GFN1-xTB (tight binding) run on silicon carbide (space group P6₃/mmc) finished: computed band gap = 1.67 eV [experimental value: SiC (4H, P63mc): band gap = 3.23 eV (indirect)]
DFT (PBEsol) run on RuZr₃N₄ (space group I4/mmm) finished: computed band gap = 0.00 eV
r²SCAN0 run on TiSiC₂ (space group R3m) finished: computed band gap = 2.96 eV
hybrid DFT (HSE06) run on KLiSe (space group P4/nmm), ε_biax = +1.5% in the (110) plane, all other strains zero finished: computed band gap = 3.52 eV
PBE+SOC run on antifluorite K2Se (space group Fm-3m), at 1 GPa finished: computed band gap = 2.24 eV
PBEsol0 run on Al₂GaN₃ (space group I4/mmm) finished: computed band gap = 4.63 eV [experimental value: Al2GaN3 (alloy, P63mc): band gap = 4.87 eV (film, optical transmittance and reflectance)]
DFT (PBE) run on KO₃Br (space group R3m) finished: computed band gap = 3.84 eV
GW (G0W0 from PBE) run on cubic lithium antimonide finished: computed band gap = 1.42 eV [experimental value: band gap = 1.25 eV (β)]